DFT results

[DFT (PBEsol)] GaAlAs₂ in P3m1, 2 GPa (remark: doubtful): lattice thermal conductivity along the c axis at 300 K = 26.80 W/(m K) [experimental value: Al0.5Ga0.5As (alloy, F-43m) at ambient pressure: thermal conductivity = 11 W/(m K) (alloy)]
[DFT (PBEsol)] sodium indate in R-3m, -0.5% [0001] uniaxial strain (remark: doubtful): lattice thermal conductivity along the c axis at 300 K = 4.919 W/(m K)
[DFT (PBEsol)] Zn₂STe in P3m1, 0.5 GPa (remark: doubtful): lattice thermal conductivity along the c axis at 300 K = 7.659 W/(m K)
[DFT (PBEsol)] germanium(IV) oxide in I4₁/amd (remark: doubtful): lattice thermal conductivity along the c axis at 300 K = 28.98 W/(m K) [experimental value: GeO2 (P42/mnm): thermal conductivity = 52.9 W/(m K) (film, 1100 nm, along c, 300 K, time-domain thermoreflectance)]
[DFT (PBEsol)] germanium carbide in R-3m, +3% [1-100] uniaxial strain (remark: doubtful): lattice thermal conductivity along the c axis at 300 K = 106.4 W/(m K)
[DFT (PBEsol)] B3 aluminum monophosphide, -1% [111] uniaxial strain (remark: doubtful): lattice thermal conductivity along the c axis at 300 K = 83.72 W/(m K) [experimental value: unstrained AlP (zincblende, F-43m): thermal conductivity = 90 W/(m K) (298 K)]
[DFT (PBEsol)] GaB2As2Sb in I-4m2 (remark: doubtful): lattice thermal conductivity along the c axis at 300 K = 37.57 W/(m K)
[DFT (PBEsol)] HfSiC2 in P3m1, +3% uniaxial strain along [1-100] (remark: doubtful): lattice thermal conductivity along the c axis at 300 K = 25.93 W/(m K)
[DFT (PBEsol)] lithium borocarbide in P6₃/mmc, 6 GPa (remark: doubtful): lattice thermal conductivity along the c axis at 300 K = 26.78 W/(m K)
[DFT (PBEsol)] InGaAl₂N₄ in I-4 (remark: doubtful): lattice thermal conductivity along the c axis at 300 K = 55.38 W/(m K)
[DFT (PBEsol)] O3-sodium cobalt oxide in R-3m, 10 GPa (remark: doubtful): lattice thermal conductivity along the c axis at 300 K = 21.12 W/(m K) [experimental value: NaCoO2 (R-3m) at ambient pressure: thermal conductivity = 37 W/(m K) (in the basal plane, 300 K)]
[PBE+D3(BJ)] CdCl2-type cadmium dibromide, +4.5% [11-20] uniaxial strain (remark: doubtful): lattice thermal conductivity along the c axis at 300 K = 0.555 W/(m K)
[DFT (PBEsol)] wurtzite ZnTe in P63mc, at 1.5 GPa (remark: doubtful): lattice thermal conductivity along the c axis at 300 K = 17.13 W/(m K) [experimental value: ZnTe (cubic, F-43m) at ambient pressure: thermal conductivity = 0.18 W/(cm K) (300 K)]
[DFT (PBEsol)] rhombohedral barium metatitanate, +3% [0001] uniaxial strain (remark: doubtful): lattice thermal conductivity along the c axis at 300 K = 4.922 W/(m K) [experimental value: unstrained BaTiO3 (P4mm): thermal conductivity = 2.7 W/(m K) (single crystal, along c, 295 K, scanning thermal microscopy)]
[DFT (PBEsol)] TiSiC₂ in P-4m2 (remark: doubtful): lattice thermal conductivity along the c axis at 300 K = 48.56 W/(m K)
[DFT (PBEsol)] delafossite CuLaO₂ in R-3m (remark: doubtful): lattice thermal conductivity along the c axis at 300 K = 16.40 W/(m K)
[DFT (PBEsol)] ScAlN₂ in R-3m (remark: doubtful): lattice thermal conductivity along the c axis at 300 K = 26.02 W/(m K)
[DFT (PBEsol)] RbBiS₂ in R-3m (remark: doubtful): lattice thermal conductivity along the c axis at 300 K = 1.416 W/(m K)
[DFT (PBEsol)] 3R-copper(I) gallium oxide, -1.2% isotropic strain within the (0001) plane (remark: doubtful): lattice thermal conductivity along the c axis at 300 K = 46.83 W/(m K), mean lattice thermal conductivity at 300 K with a single isotope of each element = 32.21 W/(m K)
[DFT (PBEsol)] magnesium germanium nitride in P3m1, +0.8% isotropic strain within the (0001) plane (remark: doubtful): lattice thermal conductivity along the c axis at 300 K = 36.80 W/(m K)